Calculated properties

DFT-PBE run on tetragonal niobium phosphide (NbP) (I4₁md, #109) (remark: without LO-TO splitting) finished: highest zone-center phonon frequency = 382 cm⁻¹ [measured: highest zone-centre phonon = 391 cm⁻¹ (single crystal, Raman at room temperature)]
MACE-MPA-0 (machine-learned potential) run on cubic Sr₂HfPbO₆ (Fm3̄m, #225) (remark: without LO-TO splitting) finished: highest zone-center phonon frequency = 775 cm⁻¹
PET-OMAD-S (machine-learned potential) run on cubic AuSn₃ (Pm3̄m, #221) (remark: without LO-TO splitting) finished: highest zone-center phonon frequency = 111 cm⁻¹
PET-OMAD-S (machine-learned potential) run on rhombohedral Rb₃Lu₂P₃ (R3̄m, #166) (remark: without LO-TO splitting) finished: highest zone-center phonon frequency = 371 cm⁻¹
MACE-MPA-0 (machine-learned potential) run on monoclinic InGa₅N₄As₂ (Cm, #8) (remark: without LO-TO splitting) finished: highest zone-center phonon frequency = 469 cm⁻¹
DFT-PBEsol run on cubic silicon nitride (remark: without LO-TO splitting) finished: highest zone-center phonon frequency = 953 cm⁻¹ [measured: Si3N4 (P63/m): highest zone-centre phonon = 1047 cm⁻¹ (Raman)]
DFT-PBEsol run on orthorhombic TaWMo₂ (Cmm2, #35) (remark: without LO-TO splitting) finished: highest zone-center phonon frequency = 253 cm⁻¹
SevenNet-l3i5+D3(BJ) (machine-learned potential) run on Ti2N2S (Cmc21) (remark: without LO-TO splitting) finished: highest zone-center phonon frequency = 730 cm⁻¹
DFT-PBE run on tetragonal RbKCl₂ (P4/mmm, #123) (remark: without LO-TO splitting) finished: highest zone-center phonon frequency = 134 cm⁻¹
MACE-MPA-0 (machine-learned potential) run on cubic perovskite SrTaO₃ (Pm3̄m, #221) (remark: without LO-TO splitting) finished: highest zone-center phonon frequency = 559 cm⁻¹
PET-OMat-S (machine-learned potential) run on Zn2AsBr (R3m) (remark: doubtful: it relaxed to a cell whose proportions differ from the given one's by over 8%; without LO-TO splitting) finished: highest zone-center phonon frequency = 258 cm⁻¹
DFT-PBE run on orthorhombic zinc metatitanate (ZnTiO₃) (Pna2₁, #33), +3% equibiaxial strain in (001), other strain components zero (remark: without LO-TO splitting) finished: highest zone-center phonon frequency = 752 cm⁻¹